Simulation summary

According to PBEsol+D3(BJ), trigonal InGa$_2$P$_3$ [P3m1] ((0001) plane strained biaxially by +1.5%, remaining dimensions unchanged) has a CBM effective mass of 0.08 m0.
At the LDA level, monoclinic ScInO$_3$ [Cm] shows a CBM effective mass of 0.34 m0.
According to PW91, tetragonal Fe$_6$GeSi [P4/mmm] (-2% (001) biaxial strain) has an electronic density of states near the Fermi level (within about 0.2 eV) of 0.755 states/eV per atom, a spin polarization near the Fermi level of -62.67 % and a maximum site-projected spin moment of 2.194 μ_B.
According to PET-MAD-S 1.6 (machine-learned potential), tetragonal SrPbTi$_2$S$_6$ [P4/mmm] has a lowest optical phonon frequency at Γ (imaginary shown as negative) of -116.3 cm-1.
According to SCAN, calcite-type ScBO$_3$ (+3.6% shear deformation between [0001] and [1$\bar{1}$00]) (remark: doubtful) has a hole effective mass (harmonic mean over directions) of 1.789 m0.
At the PBE level, VMn2Al [P42/mmc] (remark: doubtful) shows a mass per unit volume of 6.328 g/cm^3, an average distance from each atom to its closest neighbor of 2.498 Å, a unit cell dimension a of 5.831 Å and a lattice parameter c of 5.797 Å.
At the LDA level, trigonal ScGe$_2$SbSe$_5$ [P3m1] shows an E$_f$ of -0.6 eV per atom.
At the PBEsol level, epsilon-TiH$_2$ [I4/mmm] (+1% (110) biaxial strain) shows a unit cell dimension a of 3.167 Å, a lattice parameter c of 4.177 Å, a mass per unit volume of 3.956 g/cm^3, an average distance from each atom to its closest neighbor of 1.897 Å, a minimum distance from H to its nearest neighbors of 1.897 Å and a distance from hydrogen to the furthest atom in its first coordination sphere of 2.269 Å. Measurements on unstrained TiH2 (tetragonal, I4/mmm) find a density of 3.9 g/cm³. Measurements on unstrained TiH2 (ε, face-centred tetragonal, I4/mmm) find a = 4.44 Å (face-centred tetragonal cell, cathodically formed hydride layer).
According to LAK, Si5C3 [Pm] (at 6 GPa) has an electronic density of states near the Fermi level (within about 0.2 eV) of 0.214 states/eV per atom.
According to BLYP, CoNi4Si10 [R-3m] (+2.4% biaxial strain in the (0001) plane) has an electronic density of states near the Fermi level (within about 0.4 eV) of 0.240 states/eV per atom.
According to revPBE, SC16 GaAs (at a pressure of 2 GPa) (remark: doubtful; without LO-TO splitting) has a highest-frequency Γ mode without LO–TO splitting of 243 cm-1. Experimentally, GaAs (F-43m) at ambient pressure has a highest zone-centre phonon of 269.1 cm⁻¹ (polycrystal, 295 K, micro-Raman).
At the rev-vdW-DF2 level, monoclinic W$_3$SnS$_6$Se$_2$ [Pm] (remark: doubtful: it includes the strain energy of another functional's geometry) shows an E$_f$ of -0.6 eV per atom.
At the PET-OMat-S (machine-learned potential) level, CoPt3GeSi3 [Pm] (+1.5% uniaxial strain along [100], other dimensions held) shows a strain energy E$_s$ of 2.623 meV per atom and a uniaxial stress (+ tensile, − compressive) of 3.722 GPa.
According to PBEsol, rhombohedral ScInN$_2$ [R$\bar{3}$m] (at a pressure of 12 GPa) has a hole effective mass (harmonic mean over directions) of 0.391 m0.
According to PET-MAD-S 1.6 (machine-learned potential), monoclinic Al$_5$PAs$_2$Sb$_2$ [Cm] has a bulk modulus of 62 GPa.
At the PBE+U level, cubic Gd$_3$AuCu$_2$ [Fd$\bar{3}$m] shows a unit cell dimension a of 12.91 Å.
At the PBEsol level, HfCo3 [R-3m] shows a V/N of 12 Å³/atom.
According to PBE+U, cubic Ba$_2$SnTiO$_6$ [Fm$\bar{3}$m] has a V/N of 14 Å³/atom.
According to LDA, monoclinic Nb$_3$AsP$_2$ [C2] has an E$_f$ of -1.0 eV per atom.
According to r2SCAN, trigonal NbCrCN [P3m1] has an electronic density of states near the Fermi level (within about 0.2 eV) of 0.494 states/eV per atom and a Fermi velocity averaged over the Fermi surface of 2.722 10⁵ m/s.
At the PBE+U level, Cs2Fe2Ta4O13 [C2/m] shows a unit cell dimension a of 17.33 Å, a unit-cell parameter b of 3.966 Å, a lattice parameter c of 9.597 Å and a conventional unit cell angle β of 102.1 deg.
According to LAK, hexagonal VTaNb$_2$N$_4$ [P$\bar{6}$m2] (P$\bar{6}$m2 ordering, 18% unlike pairs) has an electronic density of states near the Fermi level (within about 0.4 eV) of 0.118 states/eV per atom.
According to PBEsol, Ga4NPAs2 [I-4] (+2% biaxial strain in the (001) plane) has a V/N of 19 Å³/atom.
At the PBEsol level, calcite-type InBO$_3$ ((0001) plane strained biaxially by -1.5%, remaining dimensions unchanged) shows a static dielectric constant κ of 10.
According to LDA, ZnSnO2 [P4mm] (remark: doubtful) has a CBM effective mass of 0.34 m0.
According to GFN1-xTB (tight binding), orthorhombic Si$_3$GeSn$_2$ [Imm2] (+1% (001) biaxial strain) has a V/N of 26 Å³/atom.
At the MACE-MPA-0 (machine-learned potential) level, tetragonal HfZrSi$_2$O$_8$ [I$\bar{4}$m2] shows a lowest optical phonon frequency at Γ (imaginary shown as negative) of 147.9 cm-1.
At the PBE level, monoclinic SnGeSi$_4$O$_{12}$ [C2] (at a pressure of 8 GPa) shows a calculated band gap of 3.9 eV.
At the PBE level, tetragonal SnSi$_2$ [I4/mmm] (-1.5% (110) biaxial strain) shows an electronic density of states near the Fermi level (within about 0.2 eV) of 0.447 states/eV per atom and a Fermi velocity averaged over the Fermi surface of 13.08 10⁵ m/s.
According to r2SCAN, orthorhombic FeCoB [Ima2] has an electronic density of states near the Fermi level (within about 0.2 eV) of 0.481 states/eV per atom, a spin polarization near the Fermi level of -53.88 % and a maximum site-projected spin moment of 2.479 μ_B.
At the PET-MAD-S 1.6 (machine-learned potential) level, monoclinic InAl$_2$AsBi$_2$ [Cm] shows an E$_f$ of -0.2 eV per atom.
At the PBE+D3(BJ) level, a sheet of In2PBr (remark: doubtful: the k-points may have missed a band edge, or a crossing of bands) shows an IP of 5.6 eV.